DFT results

MACE-MPA-0 (machine-learned potential) gives Co1 Cu1 Sn2 (11-20) [#164] (6.0 Å thick film) an E_surf of 0.99 J m-2.
PW91 predicts that cubic K3Sb (110) (11.9 Å thick film) has a VBM depth below vacuum of 2.66 eV. In experiments on K3Sb (phase not stated), the ionisation energy is 2.6 eV (film, effective photoemission threshold of photocathode).
PBEsol predicts that the C_{N} defect in ordered Al0.75In0.25N [#215] (on 1 of 16 sublattice sites) has a lattice parameter a of 4.540 angstrom, a mean dopant–neighbour distance over the 4 closest atoms of 2.024 angstrom and a change in average atomic volume of 0.947 %.
PBEsol predicts that the Al_{Sn} defect in O6 Ru1 Sn1 Sr2 [#87] (on 1 of 4 sublattice sites) has a lattice parameter a of 5.536 angstrom, a unit-cell edge length c of 8.018 angstrom, a mean dopant–neighbour distance over the 6 closest atoms of 1.952 angstrom and a change in average atomic volume of -2.633 %.
WC gives the V_{Si}^{0} defect (site 1 of 6) in ordered Zr0.25Ti0.75Si2 [#8] (simulation box of 24 atoms) a near-Fermi-level density of states (DOS, window half-width ≈ 0.4 eV) of 0.337 states/eV per atom.
MACE-MPA-0 (machine-learned potential) gives In2Ga2AlSbAs4 [Cm] a volume per atom of 27.1 Å³ per atom.
PBE+D3(BJ) gives the (110) surface of zinc-blende AlAs [F-43m] (4.1 Å film) an EA of 3.73 eV. When AlAs (zincblende, F-43m) is measured, the electron affinity is 3.5 eV (298 K).
r2SCAN+rVV10 predicts that Co6 Ni1 Pd1 Si8 [#146] (remark: doubtful: it includes the strain energy of another functional's geometry) has a heat of formation of -0.46 eV/atom.
PBEsol gives the V_{Se}^{0} defect (site 2 of 3) in ordered Sn0.25Ge0.75S0.25Se0.75 [#160] (simulation box of 32 atoms) a computed largest gap near EF of 0.360 eV and a computed energy gap between occupied and unoccupied states of 0.000 eV.
PW91 gives C49-TiSi2 (001) (7.1 Å thick film) (remark: doubtful: it includes the strain energy of another functional's geometry) an E_surf of 1.54 J m-2.
PBEsol predicts that the F_{i}^{0} defect in 2H-GaAs (36-atom host supercell, As-rich regime) has a defect formation energy of -1.91 eV.
PBEsol predicts that ordered Sc0.5Al0.5N (001) [#141] (4.2 Å thick film) has an avg. NN distance rNN of 2.047 angstrom, a distance between the top and bottom atomic planes of the slab of 2.232 angstrom and a min. internuclear distance of 1.925 angstrom.
LDA gives Cu2 La1 Sn2 (100) [#129] (9.0 Å thick film) a near-Fermi-level density of states (DOS, window half-width ≈ 0.2 eV) of 0.551 states/eV per atom.
PBEsol predicts that orthorhombic BaCl2 (001) (14.0 Å thick film) has an EA of 1.54 eV.
HSE06+D3(BJ)-ATM gives Pd1 S1 Se1 (010) [#29] (17.1 Å thick film) a computed Eg (direct) of 0.758 eV. Experiment gives bulk Pd1 S1 Se1 (alloy, Pbca) a band gap of 0.65 eV.
r2SCAN gives ordered WTe0.75S0.25Se [#6] (remark: doubtful: it includes the strain energy of another functional's geometry) a heat of formation of -0.43 eV/atom.